Simulation summary

AlGaAsP (Cm) by HSE06 → theoretical Eg 2.18 eV
TiBe₃ (C2/m), neutral beryllium vacancy (site 2 of 3), supercell size: 36 atoms by r2SCAN+rVV10 → average DOS within approximately ±0.4 eV of the Fermi level 0.370 states/eV per atom, spin polarization near EF 1.77 %, total spin magnetic moment of the cell 7.569 μ_B, maximum site-projected spin moment 0.761 μ_B
1T-TaSe2 (P-3m1), P substituting for Se, under -3% of biaxial strain in the (0001) plane, 25% P by rev-vdW-DF2 → average DOS within approximately ±0.4 eV of the Fermi level 0.443 states/eV per atom
Hg₂Y₂Cs₂Se₃S₃ (Cm) by r2SCAN → theoretical Eg 2.03 eV
TiIrO4 (Cmmm) by PBE → unit-cell edge length a 6.465 angstrom, lattice parameter b 6.512 angstrom, cell parameter along the c axis 3.082 angstrom, mass per unit volume 7.783 g/cm^3, avg. NN distance rNN 1.986 angstrom, separation of the closest pair of atoms 1.982 angstrom
AgAl (R-3m), (0001) surface, 9.0 Å film by PBE → surface energy 0.81 J/m2
AlSrSi (P-6m2), (11-20) face, 10.6 Å thick film by MACE-MPA-0 (machine-learned potential) → surface energy 0.90 J/m2
Ti₂TaC₃ (Immm), (010) face, 8.8 Å thick film by PBEsol → work function φ 4.06 eV
Sb2Se3 (Pnma), sheet, 2 layers by PBE+D3(BJ) → EA 4.23 eV; vs lab value: Sb2Se3 (Pnma): electron affinity = 4.15 eV
M'-yttrium tantalate (P2/c), neutral oxygen vacancy (3-fold site), supercell size: 24 atoms by PBEsol → theoretical largest energy gap near the Fermi level 2.802 eV, theoretical gap between the highest occupied and lowest unoccupied levels 1.001 eV; vs lab value: YTaO4 (P2/c): optical gap = 5.1 eV (at an unstated temperature, from absorption and luminescence, on a powder)
ordered Sb₂Se₁.₅Te₁.₅, two-dimensional crystal by r2SCAN → unit-cell edge length a 4.165 angstrom, lattice parameter b 7.210 angstrom, out-of-plane distance between the outermost atoms 7.152 angstrom
TlIn (R-3m), Zn substituting for Tl, 1 in 16 by PET-OMat-S (machine-learned potential) → energy of substitution 0.37 eV
In₃P₂As (I-4m2) by AM05 (remark: doubtful: the gap is so narrow that the bands may be crossed or inverted) → theoretical Eg 0.10 eV
NiPS₃ (nickel thiophosphate) (C2/m), two-dimensional crystal, 1 ML by PBE+D3(BJ) (remark: not the ground state; doubtful: the smearing may have much effect on the result) → total magnetic moment per atom 0.39 Bohr magnetons per atom
TaNb2Ru9 (P-3m1) by MACE-MPA-0 (machine-learned potential) → K0 254 GPa
TaWS3Te (P3m1), neutral W vacancy, 24-atom cell by rev-vdW-DF2 (remark: doubtful) → average DOS within approximately ±0.4 eV of the Fermi level 0.564 states/eV per atom
Ta3Ti (Cmmm) by LDA → average DOS within approximately ±0.2 eV of the Fermi level 1.675 states/eV per atom, ⟨vF⟩ 3.335 10⁵ m/s
rutile-type silicon dioxide, (100) face, 6.3 Å thick film by HSEsol → theoretical smallest direct gap 6.600 eV; vs lab value: bulk SiO2 (P42/mnm): optical gap = 8.75 eV (single crystal, 290 K, optical absorption threshold)
Zr₂CN (P4/mmm) by PBE → average DOS within approximately ±0.4 eV of the Fermi level 0.254 states/eV per atom
ordered Hf₀.₅Ti₀.₅S₂ (P3m1), indium substitutional on titanium, 1 out of 4 by r2SCAN+D3(BJ) → unit-cell edge length a 3.569 angstrom, cell parameter along the c axis 11.60 angstrom, average distance from the dopant site to its 6 nearest neighbors 2.590 angstrom, atomic volume change ΔΩ/Ω0 1.494 %
Ag3HgLi12 (Pm-3m) by SevenNet-l3i5 (machine-learned potential) → formation energy -0.19 eV atom⁻¹
wurtzite AlN (P63mc), (10-10) surface, 5.4 Å film by PBEsol (remark: doubtful: it includes the strain energy of another functional's geometry) → surface energy 2.13 J/m2
PdPtSi₂ (Pmn2₁) by WC (remark: doubtful: it includes the strain energy of another functional's geometry) → formation energy -0.65 eV atom⁻¹
GeSiO4 (P21/c), (001) surface, 7.0 Å film by LAK (remark: doubtful: it includes the strain energy of another functional's geometry) → surface energy 1.79 J/m2
BiSbSTe₂ (R3m), two-dimensional crystal, 1 ML by PBE+D3(BJ) (remark: doubtful) → EA 4.83 eV
6H-zinc sulphide (P6₃mc) by PBE0@PBE → theoretical largest energy gap near the Fermi level 4.204 eV, theoretical gap between the highest occupied and lowest unoccupied levels 4.204 eV; vs lab value: band gap = 3.84 eV (6H)
In2S3 (R-3) by LDA → theoretical smallest direct gap 0.648 eV; vs lab value: In2S3 (β, I41/amd): smallest direct gap = 2.0 eV (300 K, optical)
rutile hafnia, (001) face, 8.0 Å thick film by PBE → valence band maximum below the vacuum level 5.19 eV
Sb4S3Se3 (P2/m), sheet, 3 layers by LDA (remark: doubtful: the gap is so narrow that the bands may be inverted) → electron band mass 0.13 m_e
CaEu (P-6m2) by PBE → V/N 42.3 Å³ per atom
ZnSnS₂, two-dimensional crystal by PBE+D3(BJ) → theoretical largest energy gap near the Fermi level 1.615 eV, theoretical gap between the highest occupied and lowest unoccupied levels 1.615 eV
As₄P₃I₃ (Cm), two-dimensional crystal, 2 monolayers by PET-OMat-S+D3(BJ) (machine-learned potential) → cleavage energy 0.39 J/m2